B2 CoGa [Pm-3m]
functional: PBE
cell volume per atom: 12.0 Å³/atom
measured: volume 11.92 Å³/atom (diffraction)